DFT results

formula & space group & measured & theory & remark & result \\
\hline
NaMnF₄ & P2₁/c & ordered moment 3.52 μB (for Mn, 4 K, neutron powder diffraction) & hybrid DFT (HSE06) & the magnetic order is undecided & largest atomic magnetic moment 3.26 μ_B; magnetic polarization J 0.59 T; energy gain of the FM state over the most stable alternative spin configuration 0.0 meV per magnetic atom \\
NaFeSnO₄ & Pmc2₁ & - & r²SCAN+U & - & largest atomic magnetic moment 4.02 μ_B; magnetic polarization J 0.00 T; energy gain of the FM state over the most stable alternative spin configuration -7 meV per magnetic atom \\
spinel manganese orthotitanate & Fd3̄m & saturation moment per atom 0.071 μB (inverse spinel, 0 K); Mn2TiO4 (α, P4122): ordered moment 4.9 μB (for Mn, Mn I site, neutron diffraction) & r²SCAN+U & - & largest atomic magnetic moment 4.22 μ_B; magnetic polarization J 0.00 T; energy gain of the FM state over the most stable alternative spin configuration -33 meV per magnetic atom \\
CrIrO₄ & Cmmm & - & DFT (r2SCAN) & the magnetic order is undecided & largest atomic magnetic moment 2.02 μ_B; magnetic polarization J 0.27 T; abs(P(E_F)) 12 %; energy gain of the FM state over the most stable alternative spin configuration 3 meV per magnetic atom \\
Mg2MnF6 & P-31m & - & DFT (r2SCAN) & - & largest atomic magnetic moment 4.30 μ_B; magnetic polarization J 0.00 T; energy gain of the FM state over the most stable alternative spin configuration -1 meV per magnetic atom \\
Magnéli phase V₇O₁₃ & - & - & r²SCAN+U & - & largest atomic magnetic moment 1.35 μ_B; magnetic polarization J 0.52 T; abs(P(E_F)) 100 %; energy gain of the FM state over the most stable alternative spin configuration 5 meV per magnetic atom \\
K₂MnSe₂ & Ibam & - & DFT (r2SCAN) & - & largest atomic magnetic moment 4.18 μ_B; magnetic polarization J 0.00 T; energy gain of the FM state over the most stable alternative spin configuration -159 meV per magnetic atom \\
gamma-trititanium pentoxide & C2/c & - & r²SCAN+U & the magnetic order is undecided & largest atomic magnetic moment 0.61 μ_B; magnetic polarization J 0.27 T; energy gain of the FM state over the most stable alternative spin configuration 1 meV per magnetic atom \\
Li2Ni2N & P4/mmm & - & DFT (r2SCAN) & the magnetic order is undecided & largest atomic magnetic moment 0.47 μ_B; magnetic polarization J 0.00 T; abs(P(E_F)) 0.00 %; energy gain of the FM state over the most stable alternative spin configuration -2 meV per magnetic atom \\
MnCo₆Al₅ & Cmmm & - & DFT (r2SCAN) & - & largest atomic magnetic moment 3.20 μ_B; magnetic polarization J 0.00 T; abs(P(E_F)) 0.00 %; energy gain of the FM state over the most stable alternative spin configuration -10 meV per magnetic atom \\
Al₂VO₅ & Cmcm & - & hybrid DFT (HSE06) & the magnetic order is undecided & largest atomic magnetic moment 0.77 μ_B; magnetic polarization J 0.15 T; energy gain of the FM state over the most stable alternative spin configuration 0.0 meV per magnetic atom \\
TiMnZnGa & Pmmm & - & DFT (r2SCAN) & - & largest atomic magnetic moment 3.56 μ_B; magnetic polarization J 0.00 T; abs(P(E_F)) 0.00 %; energy gain of the FM state over the most stable alternative spin configuration -98 meV per magnetic atom \\